Computed values

HSE run on ordered Hf0.25Ti0.75O2 [Pmmm, No. 47] finished: calculated minimum direct band gap = 3.307 eV
HSE06@PBE run on ordered AlSe0.5S0.5 [Pmn21, No. 31], -1% [001] uniaxial strain finished: calculated minimum direct band gap = 2.421 eV
HSE06@PBE run on PbBrI [R3m, No. 160], -1.2% (0001) biaxial strain finished: calculated minimum direct band gap = 3.096 eV
HSE06@PBE run on InAuS3 [C2/c, No. 15] finished: calculated minimum direct band gap = 1.408 eV
HSE06@PBE run on LiBaGaF6 [P-31c], -0.5% uniaxial strain along [0001] finished: calculated minimum direct band gap = 8.401 eV
r²SCAN run on Cs2HfI6 [Fm-3m] finished: calculated minimum direct band gap = 2.536 eV
r²SCAN run on 3C-GeC, (001) biaxial strain, ε_∥ = +2%, ε_⊥ = 0 finished: calculated minimum direct band gap = 3.275 eV
RPBE run on PbSnCSe [R3m, No. 160], 2 GPa finished: calculated minimum direct band gap = 0.876 eV
GGA-PBEsol run on ordered Hf0.25Zr0.5Ti0.25O2 [Pmm2, No. 25] finished: calculated minimum direct band gap = 2.374 eV
r2SCANh run on K2ClF [P4/mmm] finished: calculated minimum direct band gap = 6.544 eV
PBE0 run on SrPbPI [Pmm2] finished: calculated minimum direct band gap = 2.382 eV
HSE06@PBE run on ordered Hf0.5Zr0.5NF [P-4m2, No. 115], under uniaxial strain of +3% in the [110] direction, other dimensions fixed finished: calculated minimum direct band gap = 5.036 eV
TPSS run on ordered SrHf0.5Zr0.5O3 [I4/m, No. 87] finished: calculated minimum direct band gap = 4.023 eV
GGA-PBEsol run on ScTeCl, sheet finished: calculated minimum direct band gap = 2.111 eV
HSE06@PBE run on tetragonal SrHfO3 finished: calculated minimum direct band gap = 6.006 eV; vs measured: SrHfO3 (Pnma): band gap = 6.1 eV (film, spectroscopic ellipsometry)
PBE+D3(BJ) run on wurtzite ZnS [P63mc, No. 186] finished: calculated minimum direct band gap = 2.448 eV; vs measured: band gap = 3.91 eV (2H, 2 K, gap at Gamma)